Computed values

| Formula | Space group | Case | Theory | Remark | Result | experiment |
|---|---|---|---|---|---|---|
| La3BeAlO7 | P63 | - | r²SCAN | - | volume 14.1 Å³/atom | - |
| GeSi2O6 | C2 | - | r2SCAN+rVV10 | - | density 3.30 g/cm³; energy relative to competing phases 49 meV per atom; cohesive energy E_c 6.01 eV per atom | - |
| Ti3O3N2 | Cmcm | - | HSE06 | - | calculated energy gap 2.73 eV | - |
| Be3Ga2Hf3O12 | Ia-3d | - | r²SCAN | - | total magnetic moment per atom 0.00 μ_B/atom | - |
| Zr3Al2Si | Pnma | - | r²SCAN | - | total magnetic moment per atom 0.00 μ_B/atom | - |
| α-VO(SO4) | - | - | r2SCAN+U+rVV10 | - | volume 10.7 Å³/atom | volume 11.48 Å³/atom (diffraction) |
| LiV6O7 | R-3 | - | HSE06 | - | largest local moment 2.14 μ_B; magnetization 0.09 T; E(lowest non-FM order) − E(FM) -282 meV per magnetic atom | - |
| CdBeTe2(100) slab | P41212 | - | r2SCAN+rVV10 | - | ionization energy 5.74 eV | - |
| Ca8HgGe15O40 | Cm | - | r2SCANh | - | calculated band gap with SOC 2.47 eV; density 5.34 g/cm³; energy relative to competing phases 27 meV per atom | - |
| Li3CuGa4S8(101) slab | P-4 | - | r²SCAN | - | E_surf 0.59 J/m2 | - |
| Al16Ti7OsO40 | Pmm2 | - | HSE06 | - | volume 10.2 Å³/atom | - |
| Tm2Pt2O7 | Fd-3m | - | G0W0@r2SCAN | 4f levels left out | one-shot GW band gap 3.29 eV | - |
| LuInF6 | R-3 | - | HSE06 | - | calculated minimum vertical gap between the valence and conduction bands 8.17 eV | - |
| LiBiS2 | I41/amd | - | r2SCAN+rVV10 | - | bulk modulus B 56 GPa | - |
| ThZrSb | P4/nmm | - | r²SCAN | - | mean formation energy of a set of vacancies 2.19 eV | - |
| BaCu2GeSe2S2 | Ama2 | - | r²SCAN | - | total magnetic moment per atom 0.00 μ_B/atom | - |
| Zn2SiO4 | I-42d | - | the study of doping limits (r2SCAN, against HSE06's band edges) | - | p-type Fermi level limit above E_v 1.03 eV; CBM energy minus n-type Fermi-level pinning energy -0.53 eV | - |
| Li17In21O40 | Cm | oxygen vacancy | r2SCAN, against HSE06's band edges | - | O vacancy donor level below the CBM 0.57 eV; trap depth of the deepest defect level, relative to the nearest band edge 0.57 eV | - |
| ZrSiO4 | I41/amd | - | r²SCAN | - | hole self-trapping energy 0.32 eV; energy of the self-trapped hole level above the valence band maximum 1.27 eV | - |
| LiGdAg8Cd2Sn4Se8S8 | C2 | - | HSE06 | - | calculated energy gap 1.25 eV | - |
| Zr5Cd2PbB8 | P3m1 | - | r²SCAN | - | formation energy from the elements -0.79 eV per atom | - |
| LiMgAlP2 | P21/c | - | r²SCAN | - | formation energy from the elements -0.78 eV per atom | - |
| Li2WO4 | I-42d | - | r²SCAN | - | formation energy from the elements -2.40 eV per atom | Li2WO4 (trigonal, R-3): formation enthalpy -1604 kJ/mol |
| Ni2Pd6CuAu3Al6 | Cm | - | r²SCAN | - | formation energy from the elements -0.58 eV per atom | - |